## LiSnTeI (P3m1)
r2SCAN+rVV10 results
volume: 32 Å³ per atom

## Re5TaB2 (Amm2), spin-unpolarized
GGA-PBE results
volume: 13 Å³ per atom

## Nd4N2Se3 (C2/c)
r²SCAN results
volume: 24 Å³ per atom
experiment: volume 23.47 Å³/atom (diffraction)

## Ni2CoO2(BO3) (P2/m)
r²SCAN results
volume: 9 Å³ per atom